Simulation summary

1. orthorhombic N3Nb2Ti in Immm, no. 71, +3% (100) biaxial strain: r2SCAN+D3(BJ) V/N 10.6 Å3/atom
2. cubic NbScZn4 in F-43m, no. 216: PET-OMat-S (machine-learned potential) G_VRH 59.78 GPa, VRH Young's modulus 149.3 GPa, single-crystal elastic constant C11 177.7 GPa, single-crystal elastic constant C12 59.70 GPa, single-crystal elastic constant C44 60.31 GPa, ν_VRH 0.249
3. tetragonal Al2CrNi in P4/mmm, no. 123: DFT (r2SCAN) net spin moment 0.62 μB/atom
4. cubic AlFeRuZr in F-43m, no. 216: MACE-MPA-0 (machine-learned potential) G_VRH 88.08 GPa, VRH Young's modulus 223.7 GPa, single-crystal elastic constant C11 286.8 GPa, single-crystal elastic constant C12 99.67 GPa, single-crystal elastic constant C44 84.60 GPa, ν_VRH 0.270
5. monoclinic ordered Ta0.5Nb0.5VGe0.5Si0.5 in Pm, no. 6: DFT (r2SCAN) average distance from the Nb site to its 5 nearest neighbors 2.636 Å
6. cubic Be2Ge in Fm-3m, no. 225: rMS-RPBEl average DOS within approximately ±0.2 eV of the Fermi level 0.090 states/eV per atom
7. monoclinic AlGa3N3P in Pm, no. 6: WC (remark: doubtful: it includes the strain energy of another functional's geometry) enthalpy of formation -0.49 eV per atom
8. cubic PuSi3 in Pm-3m, no. 221: hybrid DFT (HSE06) (remark: not the ground state; doubtful; without LO-TO splitting) highest-frequency Γ mode without LO–TO splitting 277 cm^-1
9. rhombohedral BaNbSb2 in R-3m, no. 166: DFT (PBEsol) incompressibility 62 GPa
10. inverse Heusler CoGeMn2 in F-43m, no. 216: WC average DOS within approximately ±0.2 eV of the Fermi level 0.833 states/eV per atom, average Fermi velocity 1.229 10⁵ m/s, degree of spin polarisation around EF 97.97 %, largest single-site spin moment (m_max) 2.568 Bohr magnetons
11. cubic IrPt in Pm-3m, no. 221: rev-vdW-DF2 (remark: doubtful: it includes the strain energy of another functional's geometry) ΔE relative to I41/amd 326.9 meV atom⁻¹
12. tetragonal Cl5Na2Tl in I4mm, no. 107: DFT (LDA) (remark: without LO-TO splitting) highest-frequency Γ mode without LO–TO splitting 287 cm^-1
13. rhombohedral Co4MoTi3 in R-3m, no. 166: EAM (force field) incompressibility 138 GPa
14. trigonal Bi2GeSb2Te7 in P-3m1, no. 164, under uniaxial strain of -1.5% in the [11-20] direction: HSE06@PBE calculated smallest direct gap 0.479 eV
15. wurtzite-stannite copper cadmium germanium sulfide in Pmn2_1, no. 31, under uniaxial strain of -0.8% in the [001] direction: hybrid DFT (HSE06) calculated band gap 1.80 eV; vs measured: unstrained Cu2CdGeS4 (orthorhombic wurtzite-like, Pmn21): band gap 2.05 eV (quoted from earlier experiment)
16. hexagonal Ba2CuPtSb2 in P-6m2, no. 187, -1.5% (0001) biaxial strain: DFT (PBEsol) average DOS within approximately ±0.2 eV of the Fermi level 0.388 states/eV per atom, E(ε) − E(0) 6.821 meV atom⁻¹, direction-averaged in-plane stress σip (positive for tension) -2.588 GPa
17. orthorhombic In5Sc3 in Cmmm, no. 65: DFT (r2SCAN) unit cell dimension a 8.895 Å, cell parameter along the b axis 8.981 Å, cell length c 4.509 Å, volumetric mass density 6.535 g/cc, nearest-neighbor distance averaged over all atoms 3.084 Å
18. rhombohedral Bi6O8S in R-3, no. 148: DFT (r2SCAN) electron effective mass 0.47 m_0
19. cubic calcium ruthenium trioxide: HSE12s calculated band gap 0.00 eV; vs measured: CaRuO3 (Pnma): band gap 0 eV (a metal, no gap)
20. tetragonal LuSbSc in I4/mmm, no. 139: SCAN+rVV10 V/N 23.9 Å3/atom
21. Pt4In3Sn in I4/mmm: DFT (PBEsol) volumetric mass density 14.61 g/cc, nearest-neighbor distance averaged over all atoms 2.836 Å, unit cell dimension a 4.654 Å, cell length c 13.05 Å, average distance from the Sn site to its 8 nearest neighbors 2.843 Å
22. monoclinic C20H12N4S4 in C2/c, no. 15: HSE06+D3(BJ) (remark: doubtful: the cell isn't fully relaxed) enthalpy of formation 0.05 eV per atom
23. hexagonal caesium manganese bromide (CsMnBr3) in P6_3/mmc, no. 194, +2% (0001) biaxial strain: DFT (r2SCAN) (remark: not the ground state) electron effective mass 1.52 m_0
24. monoclinic dibarium germanate (Ba2GeO4) in P2_1/c, no. 14: DFT (r2SCAN) (remark: doubtful) mh* (harmonic average over directions) 2.481 m_0